Computed values

1. orthorhombic La₃Ru₂Si₃ (space group Cmcm): r2SCAN meta-GGA density 6.59 g/cm³, energy above competing phases 93 meV/atom, cohesive energy 5.55 eV/atom, states at Fermi level 0.58 per eV per atom
2. Be2(SO4)F2 (space group I-42d): r2SCAN meta-GGA magnetic moment 0.00 μB/atom
3. GdCrO4 (space group I41/a): r²SCAN+U volume 12.1 Å³/atom [observed: GdCrO4 (I41/amd): volume = 13.66 Å³/atom (diffraction)]
4. beta-manganous sulfide: r²SCANh formation energy -1.25 eV/atom [observed: formation enthalpy = -47.6 kcal/mol (β, sphalerite, 298 K)]
5. orthorhombic RbK₂VO₄ (space group Ccc2): r2SCAN meta-GGA formation energy -2.31 eV/atom
6. tetragonal MgMnPF (space group P4/nmm): r2SCAN meta-GGA formation energy -1.62 eV/atom
7. cubic Cs₂TlCoF₆ (space group Fm3̄m): r²SCAN+U density 5.55 g/cm³
8. rhombohedral Cs₂Os₂O₉ (space group R3̄m): r2SCAN meta-GGA volume 22.6 Å³/atom
9. orthorhombic manganese monotelluride (space group Pnma): r²SCAN linear response, mean field mean-field Néel temperature by linear response 564 K
10. rhombohedral KFeAsO₄ (space group R3̄): r²SCAN+U magnetic moment 0.00 μB/atom
11. rhombohedral barium fluosilicate (space group R3̄m): DFT (PBE) magnetic moment 0.00 μB/atom
12. beta-TaON (space group P21/c): r2SCAN meta-GGA formation energy -2.18 eV/atom
13. RbAuO (space group I4/mmm): r²SCAN+rVV10 magnetic moment 0.00 μB/atom
14. Cu2MgO4 (space group P-1): r2SCAN meta-GGA magnetic moment 0.00 μB/atom
15. rhombohedral RbZrS₂ (space group R3̄m): r²SCAN+rVV10 density 4.27 g/cm³, energy above competing phases 25 meV/atom, cohesive energy 4.99 eV/atom, states at Fermi level 0.41 per eV per atom
16. triclinic Pb₂YF₇ (space group P1): r²SCANh calculated least direct gap 5.72 eV, density 7.31 g/cm³, energy above competing phases -1 meV/atom
17. tetragonal TiCrGe (space group I4/mmm): r2SCAN meta-GGA largest atomic moment 2.81 μB, magnetisation 0.00 T, size of the spin polarisation at Fermi level 0.0 %, lead of parallel spins over the best other order -281.1 meV per magnetic atom
18. monoclinic KAg₃S₂ (space group C2/m): r²SCAN+rVV10 calculated least direct gap 0.56 eV
19. orthorhombic BaFe₂AsTe₂ (space group Cmcm): r²SCAN linear response magnon bandwidth by linear response 344 meV, Curie-Weiss temperature by linear response -1097 K, magnon speed by linear response 89.6 km/s
20. FeCl3 (space group P-62c): r²SCAN+rVV10 largest atomic moment 3.89 μB, magnetisation 0.00 T, lead of parallel spins over the best other order -111.3 meV per magnetic atom [observed: FeCl3 (R-3): ordered moment = 4.3 μB (for Fe, 4.2 K, neutron diffraction)]
21. orthorhombic SrCuSF (space group Cmcm): r2SCAN meta-GGA formation energy -2.22 eV/atom
22. trigonal Al₂VO₄(PO₄) (space group P3₁21): r²SCAN+U density 2.58 g/cm³, energy above competing phases 21 meV/atom
23. rhombohedral BeB₂O₃F₂ (space group R3): an optimally tuned hybrid (PBE-based) calculated excess of the least direct gap over the band gap, by the optimally tuned hybrid 0.06 eV, tuned share of exact exchange at short range 38.2 %, spread of the Wannier function that it's tuned on 0.76 Å²
24. orthorhombic GeC₄F₄ (space group P2₁2₁2): r²SCAN+rVV10 magnetic moment 0.00 μB/atom
25. Ag2ICl (space group R32): HSE06 hybrid DFT calculated band gap 2.77 eV
26. monoclinic SrOsO₂N (space group P2/m): r2SCAN meta-GGA density 8.79 g/cm³, energy above competing phases 122 meV/atom, cohesive energy 5.59 eV/atom, states at Fermi level 0.20 per eV per atom
27. Ca2LuF7 (space group P-1): r2SCAN meta-GGA density 5.22 g/cm³, energy above competing phases 40 meV/atom, cohesive energy 5.73 eV/atom
28. cubic ReP₂O₇ (space group Pa3̄): r2SCAN meta-GGA formation energy -2.03 eV/atom
29. monoclinic BaWF₆ (space group C2/m): r²SCAN+U density 5.98 g/cm³
30. hexagonal ScSCl (space group P6₃mc): DFT (PBE) volume 27.2 Å³/atom
31. rhombohedral MgNiO₂ (space group R3̄m): r²SCAN+U formation energy -2.14 eV/atom
32. rhombohedral ThCo₃ (space group R3̄m): r2SCAN meta-GGA (remark: the magnetic order is undecided) largest atomic moment 1.50 μB, magnetisation 0.63 T, size of the spin polarisation at Fermi level 44 %, lead of parallel spins over the best other order 0.0 meV per magnetic atom